First-principles data

Compound & Symmetry & System & Functional & Remark & Result & lab value \\
\hline
vanadium dioxide(B) & - & -1% uniaxial strain along [100] & PBEsol & - & longest distance from O to its first shell of neighbours 2.253 Å; mean transverse strain 0.285 % & - \\
rhombohedral InGaBi$_{2}$ & R3m, rhombohedral & - & PBE & - & density of states within about 0.2 eV of the Fermi level 0.146 states/eV per atom & - \\
trigonal Cd$_{3}$BeSe$_{3}$Te & P3m1, trigonal & - & PBEsol & doubtful & static dielectric constant 10.5 & - \\
tetragonal HgInAlTe$_{4}$ & I-4, tetragonal & - & PBE+D3(BJ) & - & mean electron effective mass 0.10 electron masses & - \\
WSe$_{2}$ (tungsten diselenide) & - & two-dimensional structure, +2.4% biaxial strain in its plane & GFN1-xTB (tight binding) & - & computed band gap 0.00 eV & - \\
ZnGeN2 & R3m & +2% uniaxial strain along [0001], other dimensions held & PBEsol & - & mean distance to the nearest neighbour 1.882 Å; longest distance from N to its first shell of neighbours 2.126 Å & - \\
SiGe & Pmm2 & +1.6% biaxial strain in the (001) plane & PBE & - & volume 22.4 Å³ per atom & - \\
orthorhombic SnO (tin monoxide) & Pmn2$_{1}$, orthorhombic & - & LDA & - & computed smallest direct gap 1.991 eV & SnO (P4/nmm): smallest direct gap 2.27 eV \\
tetragonal Pb$_{2}$ZrTiO$_{6}$ (PZT 50/50) & P4mm, tetragonal & - & r2SCAN & - & shear modulus (Hill average) 46.30 GPa; Young's modulus (Hill average) 121.5 GPa; energy relative to the R3m structure -9.71 meV/atom; Poisson's ratio (Hill average) 0.312; longitudinal speed of sound in a polycrystal 4.654 km/s & PbZr0.5Ti0.5O3 (alloy): shear modulus 30 GPa (ceramic, sample possibly porous) \\
hexagonal ZrMoTe$_{4}$ & P-6m2, hexagonal & - & rev-vdW-DF2 & - & volume 27.8 Å³ per atom & - \\
low quartz (silica) & - & -2% uniaxial strain along [0001] & PBEsol & - & static dielectric constant 4.7 & unstrained SiO2 (hexagonal, P3121): static permittivity 4.5 (at 1 MHz) \\
trigonal HgCd$_{3}$S$_{2}$Se$_{2}$ & P3m1, trigonal & +2% biaxial strain in the (0001) plane & SevenNet-l3i5+D3(BJ) (machine-learned potential) & - & volume 27.7 Å³ per atom & - \\
monoclinic ZrS$_{3}$ (zirconium trisulfide) & P2$_{1}$/m, monoclinic & - & r2SCAN+D3(BJ) & without LO-TO splitting & highest zone-center phonon frequency 541 cm⁻¹ & highest zone-centre phonon 527 cm⁻¹ (monoclinic ZrS3 type, Raman spectroscopy) \\
BiSb$_{3}$Se$_{3}$Te$_{3}$ & - & two-dimensional structure & r2SCAN & - & computed band gap 0.74 eV & - \\
MgZn2O3 & P3m1 & - & PBE & - & formation energy -1.82 eV per atom & - \\
monoclinic InP$_{2}$N$_{3}$ & Cm, monoclinic & - & LAK & - & hole mass (harmonic mean over directions) 0.631 m_e & - \\
Cs5Sr2As3 & I4/mmm & +1.5% biaxial strain in the (100) plane & r2SCANh & - & computed smallest direct gap 0.701 eV & - \\
tetragonal SrSnO$_{2}$ & P4mm, tetragonal & on the lattice of BaSnO2 & PET-OMat-S (machine-learned potential) & - & elastic constant C11 47.50 GPa; elastic constant C12 50.08 GPa; elastic constant C13 11.32 GPa; elastic constant C33 9.87 GPa; elastic constant C44 -1.21 GPa & - \\
orthorhombic CsYHgSe$_{3}$ & Cmcm, orthorhombic & - & LDA & - & hole mass (harmonic mean over directions) 0.372 m_e & - \\
orthorhombic TiMoAl$_{4}$ & Amm2, orthorhombic & +2% biaxial strain in the (010) plane, other dimensions held & optB88-vdW & - & density of states within about 0.2 eV of the Fermi level 0.664 states/eV per atom & - \\
monoclinic Li$_{2}$ScYS$_{4}$ & C2/m, monoclinic & - & MACE-MPA-0 (machine-learned potential) & without LO-TO splitting & highest zone-center phonon frequency 319 cm⁻¹ & - \\
tetragonal Ga$_{3}$As$_{2}$Sb & I-4m2, tetragonal & - & MS2 & - & volume 24.8 Å³ per atom & - \\
orthorhombic TaNbO$_{5}$ & Pmm2, orthorhombic & +1% uniaxial strain along [001], other dimensions held & PBE & - & mean distance to the nearest neighbour 1.940 Å; shortest distance from O to its first shell of neighbours 1.906 Å; longest distance from O to its first shell of neighbours 2.230 Å & - \\
tetragonal SrTiO$_{3}$ (strontium titanate) & P4mm, tetragonal & - & PBEsol & - & density 5.138 g/cm³; mean distance to the nearest neighbour 2.085 Å; lattice constant a 3.898 Å; lattice constant c 3.904 Å; shortest distance from Ti to another atom 1.900 Å & SrTiO3 (Pm-3m): density 5.12 g/cm³ (293 K) \\
tetragonal PbTiO3 & P4mm & - & PBEsol & doubtful & static dielectric constant 77.6 & static permittivity 200 (ceramic, approximate) \\
tetragonal ScInP$_{2}$ & P4/mmm, tetragonal & - & LDA & - & formation energy -0.72 eV per atom & - \\
YGa4AlN6 & P3m1 & - & PET-OMAD-S (machine-learned potential) & - & volume 12.2 Å³ per atom & - \\
tetragonal Pb$_{2}$ZrHfO$_{6}$ & P4/mmm, tetragonal & - & PBE & - & volume 14.6 Å³ per atom & - \\
GaSe & - & sheet, -0.8% biaxial strain in its plane & PBEsol & - & ionization potential 5.92 eV & - \\
C3Si2 & R3m & +0.5% biaxial strain in the (0001) plane & PBEsol & - & computed band gap 0.29 eV & - \\
monoclinic Y$_{6}$ScInN$_{8}$ & C2/m, monoclinic & - & PBE & - & lattice constant a 22.29 Å; lattice constant b 3.426 Å; lattice constant c 5.946 Å; density 5.915 g/cm³; mean distance to the nearest neighbour 2.392 Å; β of the conventional cell 95.39 ° & - \\
Sc5In3N8 & Pmm2 & - & B3LYP & - & computed band gap 2.43 eV & - \\